Calculated properties

compound  symmetry  case  theory  atomic volume [A^3/atom]  measured
AlCu₃  P6₃/mmc  (101̄0) plane strained biaxially by -1.5%  PET-MAD-S 1.6 (machine-learned potential)  11.8  -
IrTa  Pm3̄m  -  GGA-PBEsol  16.1  IrTa (Pmma): volume = 15.47 Å³/atom (diffraction)